* NbOF (P63mc, hexagonal): r2SCAN+rVV10 crystal density 5.86 g/cm3, signed distance to the hull of all other phases (positive above) 245 meV per atom, crystal binding energy relative to isolated atoms 6.14 eV per atom
* Cs28HgZn7P14 (R-3): HSE06 atomic volume 43 Å3/atom
* Sc2TcCu (Fm-3m, cubic), spin-orbit: if heavy: phonons alone in r2SCAN, at 300 K ρ_ph(300 K) from r2SCAN with any SOC correction 11.53 micro-ohm cm, electron λ_mfp (300 K, r2SCAN, any SOC correction applied) 12.4 nm
* Hg3Cd5As4Br4 (P2/m, monoclinic): r2SCAN+rVV10 crystal density 6.40 g/cm3, crystal binding energy relative to isolated atoms 2.12 eV per atom
* Cs2MgHgCdTe4 (I222): an optimally tuned hybrid (PBE-based) tuned amount of Fock exchange in the short range 34.7 %, spread Ω of the Wannier function used in the optimal tuning 3.28 Å²
* (NH4)2BiTeF3 (P3m1): HSE06 calculated smallest direct band-gap energy E_g,dir 2.25 eV
* Lu2MgO4(210) (Fd-3m, cubic): r²SCAN surface energy γ 1.5 J m⁻²
* Ta2Re4B3 (Ima2, orthorhombic): r2SCAN+rVV10 G 164 GPa, Young's modulus E 426 GPa
* ZnGa4Se5 (P-3m1, trigonal): HSE06+D3, of the electrons alone, at long wavelengths refractive index n 2.601, n_max − n_min 0.227
* Cr2Ti2O7 (P-1, triclinic): HSEsol atomic volume 10 Å3/atom
* Al3CrZr24N32 (I4/mmm, tetragonal): r²SCAN crystal density 6.29 g/cm3, signed distance to the hull of all other phases (positive above) 42 meV per atom, crystal binding energy relative to isolated atoms 6.84 eV per atom, DOS at the Fermi level 0.16 per eV per atom
* BeZnSb4 (P41): HSE06 calculated energy gap 1.1 eV
* Sc4Rh3Ir(211) (Im-3m, cubic): r²SCAN surface energy γ 2.0 J m⁻²
* HfPo7O16 (C2/c, monoclinic): r²SCAN formation enthalpy -1.4 eV per atom
* Mg2NTe (P63/mmc, hexagonal): r²SCAN plasma frequency along the a axis 6.91 eV, b-axis plasma frequency 6.91 eV, intraband plasma frequency for c-axis polarisation 0.15 eV
* NaSrHgBi (P4/nmm, tetragonal): AMSET without the carriers' screening of phonons (r2SCAN's bands fitted to HSE06's, with spin-orbit coupling) relative contribution of polar optical phonons to hole scattering in the pure crystal at 300 K 89 %, p-type power factor anisotropy at 300 K (AMSET, best-axis peak over worst-axis value at the same doping) 1.6, AMSET best-axis power factor S²σ at optimal hole doping at 300 K 120.5 μW/(cm K²), electrical conductivity σ computed with AMSET for 10¹⁹ cm⁻³ hole doping at 300 K 206 S/cm, μ_p from AMSET at 300 K and 10¹⁹ holes/cm³ 129 cm² V⁻¹ s⁻¹
* HgGaAlGeAs4 (I-4, tetragonal): r²SCAN atomic volume 24 Å3/atom
* Hf2CO2 (P-3m1, trigonal), carriers: both: full matrix elements in PBEsol, on HSE06's bands μ_e from full e–ph matrix elements 320 cm² V⁻¹ s⁻¹, μ_h from full matrix elements 80 cm² V⁻¹ s⁻¹
* MgAl4Ti5N10(01-17) (P3m1, trigonal): r²SCAN surface energy γ 2.5 J m⁻²
* Cd2TeO5 (Cmcm, orthorhombic): r²SCAN G 23 GPa, Young's modulus E 64 GPa
* MgZn2Se2S(01-13) (P3m1, trigonal): r²SCAN surface energy γ 0.6 J m⁻²
* TaWOsB (Cmc21, orthorhombic): PBEsol atomic volume 13 Å3/atom
* BiInTe2 (R-3m, rhombohedral): r2SCAN+rVV10 crystal density 7.33 g/cm3, signed distance to the hull of all other phases (positive above) 44 meV per atom, crystal binding energy relative to isolated atoms 2.84 eV per atom, DOS at the Fermi level 0.03 per eV per atom
* β-bismuth oxide: r²SCAN atomic volume 17 Å3/atom [lab value: volume = 16.88 Å³/atom (diffraction)]
* ZnBe4Te5 (I-4m2, tetragonal): HSE06 calculated energy gap 2.6 eV
* GeSbAsTe (R3m, rhombohedral): r2SCAN+rVV10 magnetic moment 0.0 μ_B/atom
* La5Bi2O12 (C2/m, monoclinic): r²SCAN calculated energy gap 0.0 eV
* Ba2AgP(321) (Fm-3m, cubic): r2SCAN+rVV10 surface energy γ 0.6 J m⁻²
* Ni6Si2B(10-10) (P-62m, hexagonal), no spin: PBEsol vacuum work function 5.0 eV
* Re3B (R-3c, rhombohedral): r²SCAN magnetic moment 0.0 μ_B/atom
* BaV2O6 (Pbam): HSE06 calculated smallest direct band-gap energy E_g,dir 3.35 eV, calculated band gap with SOC 3.24 eV
* NiFe2AlTe2 (P63/mmc): r²SCAN crystal density 6.17 g/cm3, signed distance to the hull of all other phases (positive above) 93 meV per atom, crystal binding energy relative to isolated atoms 3.91 eV per atom, DOS at the Fermi level 0.36 per eV per atom